Calculated properties

[rev-vdW-DF2] WSe2 [P-6m2], at 2 GPa: calculated energy band gap = 0.9 eV [measured: WSe2 (2H, P63/mmc) at ambient pressure: band gap = 1.3 eV (time-resolved ARPES)]